How well do first-principles methods describe CsAsSe2 (P21/c)?

Volume: calculated: r2SCAN 35.36 Å³/atom; r2SCAN+rVV10 33.45 Å³/atom | experiment: 33.99 Å³/atom (292 K, diffraction)